Computed values

compound & symmetry & system & theory & remark & result & observed \\
\hline
Nb2RhCu3Al2 & P3m1 & - & r2SCAN+SOC & - & electronic density of states near the Fermi level (within about 0.2 eV) 0.439 states/eV per atom & - \\
BaVO3 & Cmmm & - & PET-OMAD-S (machine-learned potential) & - & K0 187 GPa & - \\
BaSrTl2I6 & R3 & uniaxial [0001] strain of +3% & DFT-r2SCAN & - & a-axis length 8.650 Å; lattice constant c 23.43 Å; mass density 4.577 g/cm³; mean nearest-neighbor separation 3.360 Å; smallest first-neighbour distance of thallium 3.502 Å; largest Tl–ligand distance in the first coordination shell 3.556 Å & - \\
AgAlS2 & P3m1 & -0.5% uniaxial strain along [11-20] & TASK & - & computed direct gap Eg,dir 3.169 eV & unstrained AgAlS2 (I-42d): band gap 3.13 eV (single crystal, room-temperature gap) \\
Mn2CoAl3 & P4/mmm & +3% biaxial strain in the (001) plane & DFT (LDA) & - & atomic volume 11.9 A^3/atom & - \\
C40 WSi2 & - & - & mBJ & doubtful: the gap is so narrow that the bands may be crossed or inverted & computed direct gap Eg,dir 0.724 eV & - \\
Ba4Zr3TiO12 & P4/mmm & P = 2 GPa & r2SCAN+rVV10 & - & average electron effective mass 0.77 m0 & - \\
C6H4FN3 & Fdd2 & - & rVV10 & - & enthalpy of formation 0.06 eV per atom & - \\